Simulation summary

hybrid DFT (HSE06) predicts that Y6MoO12 (R-3) has a mass density of 5.364 g cm⁻³, a mean nearest-neighbor separation of 2.083 Å, a lattice constant a of 9.727 Å, a c-axis length of 9.310 Å and a mean distance d_avg of the 6 nearest atoms from the Y site of 2.288 Å.

r2SCAN+SOC gives Al3B3Sb4As2 (P3m1) (biaxial ε_∥ = -1.6%, (0001) plane) a mean atomic volume of 21 Å³/atom.

hybrid DFT (HSE06) gives Al7P2As2Sb3 (R3m) a calculated E_g (direct) of 1.095 eV.

r2SCAN0 predicts that SrGa2P2 (P63/mmc) has a mean atomic volume of 22 Å³/atom.

DFT-PBEsol gives Li4SiGeS6 (Cm) (+1.5% biaxial strain in the (001) plane) an energy difference ΔE with respect to the unstrained lattice of 1.692 meV per atom and an average in-plane stress (σ_xx + σ_yy)/2 (tensile > 0) of 1.024 GPa.

DFT (r2SCAN) predicts that InGa2P2Sb (Imm2) (+0.5% biaxial strain in the (010) plane) has a mean atomic volume of 25 Å³/atom.

hybrid DFT (HSE06) gives YCd2Al2 (I4/mmm) a mean atomic volume of 22 Å³/atom.

DFT-PBEsol predicts that a 2D sheet of Al2TeSe has a calculated electronic band gap of 1.5 eV.

CHGNet 0.3.0+D3(BJ) (machine-learned potential) gives LuI3 (P63/m) (+1.8% shear strain between [0001] and [11-20]) an energy difference ΔE with respect to the unstrained lattice of 0.143 meV per atom and a stress in shear of 0.055 GPa.

DFT-PBEsol predicts that Ta2WAl (P4/mmm) has a mean atomic volume of 17 Å³/atom.

MACE-MPA-0 (machine-learned potential) gives MgZn5Te6 (P3m1) a Voigt–Reuss–Hill shear modulus of 18.96 GPa, a Hill-averaged Young's modulus of 49.77 GPa, an elastic stiffness c11 of 71.56 GPa, an elastic stiffness c12 of 34.46 GPa, an elastic stiffness c13 of 25.99 GPa and an elastic stiffness c33 of 82.22 GPa.

PET-OMat-S (machine-learned potential) gives TiPtGe (P42/mmc) a mean atomic volume of 18 Å³/atom.

DFT-PBEsol gives CaCdMg4Cu4 (P-1) a ΔE_f of 0.0 eV per atom.

DFT-PBEsol predicts that Ni3GeSe4 (Pc) has a mean atomic volume of 19 Å³/atom.

mBEEF predicts that UPdBi2 (P4/nmm) has a net spin moment of 0.0 μ_B/atom.

LAK gives Hf2NbSb (Ama2) (remark: doubtful: it includes the strain energy of another functional's geometry) a ΔE_f of -0.2 eV per atom.

DFT-PBEsol predicts that La4Y2Ge3Se3 (C2/m) has a mean atomic volume of 27 Å³/atom.

hybrid DFT (HSE06) gives VSn (P213) a mean atomic volume of 17 Å³/atom.

PET-OMat-S (machine-learned potential) predicts that Lu3InC (Pm-3m) has a mean atomic volume of 22 Å³/atom.

DFT (r2SCAN) gives Y4ScP5 (I4/m) a lattice constant a of 8.874 Å, a c-axis length of 5.625 Å, a mass density of 4.164 g cm⁻³ and a mean nearest-neighbor separation of 2.766 Å.

hybrid DFT (HSE06) predicts that Rb2CdGeSe4 (I-4) (ordered I-4 structure with 33% unlike-atom pairs) has a calculated electronic band gap of 1.5 eV.

MS0 predicts that TlGeBiI6 (P312) (in the CsGeBiI6 lattice) (remark: doubtful) has an electron effective mass of 0.40 mₑ.

PBEsol+U predicts that CsKUBr6 (F-43m) (remark: doubtful) has a DOS near E_F (about ±0.2 eV) of 0.918 states/eV per atom and an electron spin polarization in an energy window around E_F of 100 %.

HSEsol predicts that diniobium carbide (P-3m1) (biaxial ε_∥ = +2%, (11-20) plane) has a DOS near E_F (about ±0.2 eV) of 0.190 states/eV per atom, a mean Fermi velocity ⟨v_F⟩ of 3.426 10⁵ m/s, an energy difference ΔE with respect to the unstrained lattice of 15.71 meV per atom and an average in-plane stress (σ_xx + σ_yy)/2 (tensile > 0) of 9.264 GPa.

DFT (r2SCAN) gives Mg3Cu3P4 (P-43m) (on the lattice of Mg3Cu3As4) a mean nearest-neighbor separation of 2.497 Å and a mean distance d_avg of the 6 nearest atoms from the P site of 2.536 Å.

PET-OMat-S (machine-learned potential) gives Ta5VSi4 (P4/m) an elastic stiffness c44 of 137.9 GPa, a ν_VRH of 0.261, a speed of sound (longitudinal, polycrystalline) of 5.560 km/s, a polycrystalline transverse sound velocity of 3.164 km/s and a Debye temperature from elastic constants of 420.2 K.

hybrid DFT (HSE06) gives CaRuC (P4/nmm) a calculated electronic band gap of 0.0 eV.

DFT-PBEsol predicts that Li4Pb2S5O (Cm) has a Voigt–Reuss–Hill shear modulus of 9.20 GPa, a Hill-averaged Young's modulus of 25.40 GPa, a ν_VRH of 0.380, a speed of sound (longitudinal, polycrystalline) of 3.351 km/s and a polycrystalline transverse sound velocity of 1.475 km/s.

DFT (LDA) gives Ge5C7 (Cm) (-3.6% biaxial strain in (001), no Poisson relaxation) (remark: doubtful) an energy difference ΔE with respect to the unstrained lattice of 43.61 meV per atom.

DFT-PBEsol gives CuAu-I-type PtMn a mean atomic volume of 14 Å³/atom. In experiments on it, the volume is 14.66 Å³/atom (diffraction).

hybrid DFT (HSE06) predicts that Ir3Pt4Cu (P4/mmm) has an incompressibility of 283 GPa.

MS1 gives In3AlP2Sb2 (Pm) (remark: doubtful: it includes the strain energy of another functional's geometry) a ΔE_f of -0.2 eV per atom.